Computed values

tetragonal BaCuVSe4 in P4/n was studied in r2SCAN+rVV10, where its volume equals 25 Å³ per atom.
cubic calcium manganese oxide was studied in r2SCAN+rVV10, where its volume equals 10 Å³ per atom.
Within DFT (PBE), LuS2 in P21/c is found to have a volume of 19 Å³ per atom.
orthorhombic CaTaO2N (calcium tantalum oxynitride) in P2_12_12_1 was studied in HSE06+D3, where its volume equals 12 Å³ per atom.
Within DFT (r2SCAN), monoclinic NiCo2S2 in C2 is found to have a volume of 13 Å³ per atom.
tetragonal Ba4CoTi3O11 in I4mm was studied in DFT (r2SCAN), where its volume equals 14 Å³ per atom.
Within DFT (r2SCAN), tetragonal KBrF4 (potassium tetrafluoridobromate(III)) in I4/mcm is found to have a volume of 18 Å³ per atom. As measured, it has a volume of 17.63 Å³/atom (diffraction).
orthorhombic CsCuH2 in Immm was studied in DFT (r2SCAN), where its volume equals 19 Å³ per atom.